Calculated properties

Y3Zn7Ga4 (C2/m)
functional: DFT-r2SCAN
shortest Zn–Ga distance: 2.50 angstrom
shortest Y–Ga distance: 3.04 angstrom

Ag2Se (Fm-3m, cubic)
functional: DFT-r2SCAN
occupation n_4d per Ag atom: 9.9
EF-referenced center of mass of the occupied Ag 4d partial DOS: -4.05 eV
occupation n_4p per Se atom: 4.9
EF-referenced center of mass of the occupied Se 4p partial DOS: -3.56 eV

Hf3Fe2Ga6 (Pmmn)
functional: DFT-r2SCAN
g(EF): 0.35 per eV per atom

PtNiMgSc (F-43m, cubic)
functional: DFT-r2SCAN
formation enthalpy: -0.7 eV atom⁻¹

Rh4CrMg3 (P4/mmm, tetragonal)
functional: DFT-r2SCAN
formation enthalpy: -0.4 eV atom⁻¹

Ga9Rh2Sc3 (Immm, orthorhombic)
functional: DFT-r2SCAN
lightness in the CIE L*a*b* color space: 80
CIELAB red-green coordinate a*: -2
color parameter b*: 4
C* (CIELAB color): 4

C4H4N4O (P21/c, monoclinic)
functional: r²SCAN+rVV10
volume: 11 A^3/atom
experiment: volume = 11.82 Å³/atom (293 K, diffraction)

CaAg2TlCl8 (P2/m, monoclinic)
functional: r²SCAN+rVV10
barycentre of the filled part of the Cl 3p band referenced to the valence band edge Ev: -2.40 eV

Sr5CaAg6 (Immm)
functional: DFT-r2SCAN
free-carrier plasma energy without interband screening: 5.13 eV
unscreened plasma energy (minimum over polarisation directions): 4.98 eV
lowest plasmon energy: 4.23 eV
width of the transparency window above the plasmon: 0.00 eV
total solar absorptance of an opaque surface: 38 %
visible light transmission (VLT) through a 10 nm film: 40 %

Mn2SiO5 (Pnnm, orthorhombic)
functional: r²SCAN+U
calculated bandgap energy: 1.4 eV

BiSb3O9 (P21/m, monoclinic)
functional: DFT-r2SCAN
average net Bader charge per Bi atom: 2.08 e
average net Bader charge per Sb atom: 3.12 e
average net Bader charge per O atom: -1.27 e

NiFeSi2 (Cm, monoclinic)
functional: DFT-r2SCAN
average Bader volume of Fe: 11.0 Å^3
average Bader volume of Ni: 11.3 Å^3
average Bader volume of Si: 10.6 Å^3

Rb2PdSb2 (Cmcm)
functional: r²SCAN+rVV10
volume: 35 A^3/atom

VYKCl6 (P-31c, trigonal)
functional: r²SCAN+U+rVV10
volume: 28 A^3/atom

C9H20N2O4 (P21, monoclinic)
functional: r²SCAN+rVV10
calculated bandgap energy: 5.5 eV

GaIr2Sc4 (R-3m, rhombohedral)
functional: DFT-r2SCAN
average imaginary part of the interband relative permittivity (800–2500 nm): 31

SbBO3 (C2/c, monoclinic)
functional: r²SCAN+rVV10
average net Bader charge per Sb atom: 2.03 e
average net Bader charge per B atom: 2.42 e
average net Bader charge per O atom: -1.48 e

Cr2AlTl3Se6 (C2/m, monoclinic)
functional: DFT-r2SCAN
volume: 24 A^3/atom

C14H16Cl2PtS2 (P-1, triclinic)
functional: r²SCAN+rVV10
electron effective mass for density of states calculations: 5.0 m₀
electron effective density of states (Nc) at 300 K: 2.8e+20 per cm³
gap to the next-higher conduction band: 0.77 eV
effective mass (holes): 49 m₀
valence-band density-of-states effective mass: 16 m₀
effective density of states in the valence band at 300 K: 1.6e+21 per cm³

Ca2NiCoN2 (Pmmm)
functional: DFT-r2SCAN
shear modulus: 58.7 GPa
Young's modulus E: 150 GPa
Poisson's ratio (μ): 0.28
D_calc: 4.23 g/cc
bulk modulus B: 107 GPa
elastic anisotropy index Aᵁ: 1.4

Ba2Pd4AuGe3 (P-4m2)
functional: DFT-r2SCAN
reflectance at 450 nm: 34 %
reflectance at 550 nm: 52 %
reflectance at 633 nm: 58 %
reflectance at 650 nm: 59 %

MgMnCrS4 (C2/c)
functional: DFT-r2SCAN
largest local spin moment inside an integration sphere: 3.66 Bohr magnetons
mean spin-splitting energy over the uppermost 1 eV of the occupied bands: 0.072 eV
average spin splitting in the lowest 1 eV of unoccupied states: 0.052 eV
total energy of the lowest non-AM ordering minus that of the lowest AM ordering: 3.7 meV per magnetic atom

WMnZn2O6 (R3, rhombohedral)
functional: r²SCAN+U shifted to the HSE06 gap
refractive index for 589 nm light polarised normal to the c axis: 2.37
refractive index nc at 589 nm: 2.31

cubic perovskite NbKO3
functional: r²SCAN shifted to the HSE06 gap
direct optical absorption onset E_onset at 10 μm⁻¹: 3.73 eV
α_dir(589 nm): 0.00 per μm
photovoltaic efficiency limit of a 0.5 μm film from direct optical transitions: 0.8 %

Y2CuIn3 (P3m1)
functional: DFT-r2SCAN
calculated bandgap energy: 0.0 eV

ZnIrGe (P4/nmm, tetragonal)
functional: DFT-r2SCAN
interband ε2 at 3 eV: 15
interband ε2 at 5 eV: 12

Y3AsO7 (Cmcm, orthorhombic)
functional: DFT-r2SCAN
hole eff. mass (a direction): 0.84 m₀
mh* (∥ c): 2.5 m₀
hole effective mass along the b axis: 3.0 m₀

PdSr2 (Pnma, orthorhombic)
functional: DFT-r2SCAN
EFG Vzz (Pd): -4.33 ×10²¹ V/m²
EFG asymmetry (Pd): 0.01
Pd NQCC (absolute value): 69.0 MHz
highest ν_NQR(Pd): 20.7 MHz

Nb2PdTe6 (C2/m)
functional: r²SCAN+rVV10
free-carrier plasma energy without interband screening: 1.94 eV
unscreened plasma energy (minimum over polarisation directions): 0.70 eV
lowest plasmon energy: 17.89 eV
total solar absorptance of an opaque surface: 56 %
visible light transmission (VLT) through a 10 nm film: 31 %
spectral width of the hyperbolic regime: 0.05 eV

Mo6NbTi (Amm2, orthorhombic)
functional: DFT-r2SCAN
stiffness coefficient c44: 71.5 GPa
stiffness coefficient c55: 137 GPa
stiffness coefficient c66: 73.1 GPa

SrNiPt2Ga4 (R-3m)
functional: DFT-r2SCAN
plasma frequency: 5.10 eV
√⟨v_F²⟩: 7.62 ×10⁵ m/s
bulk resistivity × electron mean free path: 15.7 ×10⁻¹⁶ Ω m²
minimum plasma frequency: 2.50 eV
largest principal plasma frequency: 6.00 eV
ρλ product along the best axis: 11.6 ×10⁻¹⁶ Ω m²

K2SeBr6 (Fm-3m, cubic)
functional: r²SCAN+rVV10 shifted to the HSE06 gap
α_dir(589 nm): 0.00 per μm
photovoltaic efficiency limit of a 0.5 μm film from direct optical transitions: 8.3 %